Q: What does DFT-PBEsol give for L12 Cu3Pt?
A: The formation energy is -0.13 eV per atom.
In the lab, Cu3Pt (Pm-3m) shows a formation enthalpy of -43.2 kJ/mol, or -0.112 eV per atom.